DFT results

| Formula | Symmetry | Case | measured | Functional | Remark | Result |
|---|---|---|---|---|---|---|
| hexagonal ZrIrSn | P-62m | - | volume 18.88 Å³/atom (diffraction) | r²SCAN | - | average volume per atom 19.3 A^3/atom |
| Ti3Ni4Ga2 | R-3m | (10-17) surface, no spin | - | r²SCAN | - | workfunction 3.76 eV |
| rhombohedral Li6TlPb | R-3m | - | - | r²SCAN+rVV10 | - | heat of formation -0.31 eV atom⁻¹ |
| tetragonal Bi2CuO4 (copper bismuth oxide) | P4/ncc | - | - | PBEsol | - | B0 65 GPa |
| hexagonal AuGaO2 (10-10) | P63/mmc | - | - | RPBE | - | RPBE adsorption energy of N 3.59 eV |
| monoclinic Sr2FeTaO6 (11-1) | C2/m | - | - | band alignment (HSE06, as a correction to r²SCAN+rVV10) | from the mean of two faces 2.4 eV apart; about 0.5 eV more on a face of like energy | lowest carrier injection barrier from InP calculated with the HSE06 hybrid functional 0.23 eV |
| Ti5Al2C3 MAX phase | - | helium interstitial | - | r²SCAN | - | E_bind (single He interstitial) -2.84 eV; relaxation volume of one He interstitial 4.5 Å3; net cell magnetic moment change ΔM for one added He atom 0.00 μ_B |
| tetragonal Y7TaPd40Sn8 | I4/mmm | - | - | r²SCAN | - | heat of formation -0.69 eV atom⁻¹ |
| MoOF3 | Imm2 | - | - | HSE06+D3 | - | heat of formation -2.34 eV atom⁻¹ |
| tetragonal CaLa2S4 (calcium lanthanum sulfide) | I-42d | - | CaLa2S4 (Th3P4 type, I-43d): band gap 2.7 eV (powder) | HSE06 | - | computed band-gap energy 3.00 eV |
| YAg | Pm-3m | - | formation enthalpy -53.6 kJ/mol | the RPA on formation and cohesion (on r²SCAN's orbitals) | - | ΔEf^RPA -0.32 eV atom⁻¹; E_coh (RPA) 3.83 eV atom⁻¹ |
| hexagonal Nb2GeN | P63/mmc | - | - | r²SCAN | - | net magnetic moment μ 0.00 μB per atom |